r²SCAN+rVV10 predicts that In₂CuAsTe₂ (space group No. 44) has a cell volume per atom of 29.4 A^3/atom.
optB86b-vdW predicts that ScSbS₃ (space group No. 11) has a cell volume per atom of 23.1 A^3/atom.
r2SCAN meta-GGA predicts that V₄TaHf (space group No. 216) has a cell volume per atom of 15.6 A^3/atom.
rev-vdW-DF2 predicts that TlAsO₃ (space group No. 148) has a cell volume per atom of 16.6 A^3/atom.
r²SCAN+rVV10 predicts that CdMg₂Se₃ (space group No. 9) has a cell volume per atom of 26.8 A^3/atom.
r2SCAN meta-GGA predicts that Sn₃AuRb (space group No. 107) has a cell volume per atom of 29.0 A^3/atom.
r2SCAN meta-GGA gives Rh₃ScSi₂ (space group No. 74) a cell volume per atom of 15.2 A^3/atom.
r²SCAN+D4 gives IrPt (space group R-3m) a cell volume per atom of 14.6 A^3/atom.
r²SCANh predicts that LuSc7Al24N32 (space group Cmm2) has a cell volume per atom of 11.4 A^3/atom.
Experiment gives CuLi2P (P63/mmc) a volume of 13.67 Å³/atom (150 K, diffraction). optB86b-vdW predicts that CuLi₂P (space group No. 194) has a cell volume per atom of 13.4 A^3/atom.
r2SCAN meta-GGA predicts that Gd₂Te₃ (gadolinium sesquitelluride) (space group No. 115) has a cell volume per atom of 32.4 A^3/atom.
r2SCAN meta-GGA predicts that CsPdTe (space group C2/m) has a cell volume per atom of 36.8 A^3/atom.